formula & symmetry & system & method & remark & ω_max(Γ) [cm^-1] & lab value \\
\hline
HfSiC2 & P3m1, No. 156 & - & DFT-PBEsol & without LO-TO splitting & 819 & - \\
AgSbSeTe & P3m1, No. 156 & -1% (0001) biaxial strain & DFT-PBE & without LO-TO splitting & 151 & - \\
wurtzite GaAs & P63mc & +1.5% uniaxial strain along [0001] & DFT-PBEsol & without LO-TO splitting & 267 & GaAs (P63mc): highest zone-centre phonon 267 cm⁻¹ (nanostructure, Raman scattering at room temperature) \\
ScBiO2Te & I4mm & -1% biaxial strain in the (110) plane & PET-OMAD-S (machine-learned potential) & without LO-TO splitting & 479 & - \\